Calculated properties

Eu2PtH4 (I4/mmm, tetragonal); r2SCAN meta-GGA; volume 13.4 Å³/atom
CsCrSnS4 (Pm, monoclinic); r²SCAN+rVV10; volume 26.7 Å³/atom
La5ScAg6 (Immm, orthorhombic); r2SCAN meta-GGA; volume 26.2 Å³/atom
La2Pt9Ga16 (Immm); r2SCAN meta-GGA; volume 17.3 Å³/atom
Ba2AgAl (P21/m, monoclinic); r2SCAN meta-GGA; volume 37.0 Å³/atom
Ba4Re2O9(BO3) (Cm, monoclinic); r2SCAN meta-GGA; volume 14.4 Å³/atom
Rb3Dy2YS6 (C2/m); r²SCAN+rVV10; volume 26.9 Å³/atom
SrCa2LaRh (P4/mmm); r2SCAN meta-GGA; volume 37.1 Å³/atom
La4Mg3Ge (P4/mmm, tetragonal); r2SCAN meta-GGA; volume 30.1 Å³/atom
VS2F5 (P1, triclinic); r²SCAN+U+rVV10; volume 15.9 Å³/atom
CaGaGe (C2/m, monoclinic); r2SCAN meta-GGA; volume 21.6 Å³/atom; vs expt.: CaGaGe (P63/mmc): volume 22.31 Å³/atom (diffraction)
La2MnPd3Sb4 (P-4m2); r2SCAN meta-GGA; volume 23.2 Å³/atom
Rh4PtB2 (Ima2, orthorhombic); r2SCAN meta-GGA; volume 12.2 Å³/atom
SrCuAuGe2 (I-4m2, tetragonal); r2SCAN meta-GGA; volume 20.0 Å³/atom
CaYMg14 (P-6m2); r2SCAN meta-GGA; volume 24.5 Å³/atom
Zr8Fe2Pd (C2/m); r2SCAN meta-GGA; volume 20.1 Å³/atom